DFT results

Within AM05, molybdenum boride (Mo3B2) in P4/mbm, no. 127 is found to have a cell volume per atom of 11.1 Å3/atom.
Within MS0, tantalum silicide (TaSi2) in Cmcm, no. 63 is found to have a cell volume per atom of 14.8 Å3/atom. Measurements on TaSi2 (P6422) find a volume of 14.47 Å³/atom (diffraction).